AuSe (P63/mmc): theory against experiment

### Lattice constant a
| source | value | notes |
|---|---|---|
| PBE+D3(BJ) | 4.089 Å | calculated |
| experiment | 4.12 Å | diffraction |

### Lattice constant c
| source | value | notes |
|---|---|---|
| PBE+D3(BJ) | 5.764 Å | calculated |
| experiment | 5.39 Å | diffraction |

### Volume
| source | value | notes |
|---|---|---|
| PBE+D3(BJ) | 20.87 Å³/atom | calculated |
| PBE+D4 | 20.81 Å³/atom | calculated |
| experiment | 19.81 Å³/atom | diffraction |